Simulation summary

formula & space group & system & method & remark & maximum zone-center phonon frequency (no LO-TO splitting) [cm^-1] & experiment \\
\hline
Ba$_2$SeH$_2$ & P$\bar{3}$m1 & - & PBEsol & without LO-TO splitting & 739 & - \\
Ga$_4$Al$_2$N$_4$SbP & Cm & +3% biaxial strain in (100), no Poisson relaxation & PBEsol & without LO-TO splitting & 584 & - \\
Ba$_2$ZnGa & P4/mmm & - & HSE06 & without LO-TO splitting & 102 & - \\
RbCaAt$_3$ & P6$_3$/mmc & - & PBEsol & without LO-TO splitting & 229 & - \\
Mg$_2$HgN$_2$ & I4/mmm & - & PET-OMat-S (machine-learned potential) & without LO-TO splitting & 624 & - \\
AcF$_2$I & P$\bar{3}$m1 & -0.8% [1$\bar{1}$00] uniaxial strain & r2SCAN+D3(BJ) & without LO-TO splitting & 334 & - \\
PbO2 & I41/amd & -1.5% biaxial strain in the (100) plane & LDA & without LO-TO splitting & 695 & unstrained PbO2 (P42/mnm): highest zone-centre phonon = 653 cm⁻¹ (Raman) \\
NiCuBi2 & P-3m1 & - & HISS & without LO-TO splitting & 190 & - \\
SnGe5C2 & Cmm2 & - & r2SCAN & without LO-TO splitting & 549 & - \\
SrCu$_2$Sn$_2$ & C2/m & +1% [001] uniaxial strain & r2SCAN & without LO-TO splitting & 202 & - \\
BeCd$_5$S$_4$Se$_2$ & Cm & - & r2SCAN & without LO-TO splitting & 475 & - \\
Zn$_6$S$_5$Se & P3m1 & - & r2SCAN & without LO-TO splitting & 339 & - \\
YCoGa$_2$ & Cmcm & - & r2SCAN & without LO-TO splitting & 241 & - \\
BaPtSi$_3$ & I4mm & - & r2SCAN & without LO-TO splitting & 335 & - \\
Mg$_3$Zr$_2$ & R$\bar{3}$m & biaxial ε$_∥$ = +3%, (0001) plane & PET-MAD-S 1.6 (machine-learned potential) & without LO-TO splitting & 242 & - \\
TiSn2S5Se & P3m1 & - & rVV10 & without LO-TO splitting & 343 & - \\